DFT results

CuAu-type copper indium sulfide by r2SCAN -> mean electron effective mass 0.08 electron masses [experiment: CuInS2 (I-42d): electron mass = 0.16 m_e]
Ge2 N1 Zr6 (P-31m, No. 162) by PBEsol -> formation energy -0.6 eV per atom